Simulation summary

| Compound | Space group | Case | Theory | Remark | Hole mass (harmonic mean over directions) [m_e] | experimental value |
|---|---|---|---|---|---|---|
| Au2InAsSe4 | I-4, #82 | - | r²SCAN | doubtful | 1.414 | - |
| thallium potassium sulfide TlKS | Pnma, #62 | - | LDA | doubtful: it relaxed to a cell whose proportions differ from the given one's by over 8% | 1.222 | - |
| ZrS3 | P21/m | +4.5% shear strain between [001] and [010] | r²SCAN | doubtful | 0.758 | unstrained ZrS3 (P21/m): hole mass = 0.49 m_e (along a, nano-ARPES) |
| C4H6N6O3 | C2/c, #15 | - | TASK | doubtful | 4.495 | - |